Simulation summary

Task: estimate the DFT (r2SCAN) result for the (10-12) Sr4Re6O19 surface (P-3m1).
Answer: surface energy 0.92 J/m^2

Q: What does DD-RSH-CAM with spin-orbit coupling give for Li5MgZnAs3 (Cm)?
A: The computed DD-RSH-CAM minimum direct gap minus fundamental gap is 0.34 eV.

Q: What does DFT (r2SCAN) give for SrCa2 (Immm)?
A: The bulk modulus K is 16 GPa.

Q: What does DFT (r2SCAN) give for Ti4GaN2 (Cmcm)?
A: The magnetic moment is 0.00 μB/atom.

Q: What does hybrid DFT (HSE06) give for Ba14CoHf12TaO42 (P3m1)?
A: The computed energy gap is 4.46 eV.

Q: What does DFT-PBEsol give for VSi2 (I4/mmm)?
A: The V/N is 12.5 Å³/atom.
When VSi2 (P6422) is measured, the volume is 12.82 Å³/atom (diffraction).

Q: What does linear response in r²SCAN give for alpha-Ti2Be17 (spin-orbit: if heavy)?
A: The λe-ph is 0.26.

Q: What does r²SCAN+rVV10 give for HgGa2S2 (R-3m)?
A: The ρ is 5.84 g/cc, the energy relative to competing phases is 74 meV/atom and the E_coh is 3.14 eV atom⁻¹.

Q: What does r²SCAN+rVV10 give for SnGeTe2 (R3m) (temperature: 300)?
A: The c-axis lattice thermal conductivity at 300 K from the Boltzmann transport equation with r2SCAN is 0.61 W m⁻¹ K⁻¹.

Task: estimate the r²SCAN+rVV10 result for Li5Ir4F (P2/m).
Answer: largest plasma energy ħω_p along any direction 5.42 eV and largest minus smallest principal plasma frequency 5.13 eV

Q: What does r²SCAN+U+rVV10 give for PbMnSBr2 (Pnma)?
A: The magnetic moment is 0.00 μB/atom.

Task: estimate the DFT (r2SCAN) result for LiMgAlF6 (P321).
Answer: bulk modulus K 86 GPa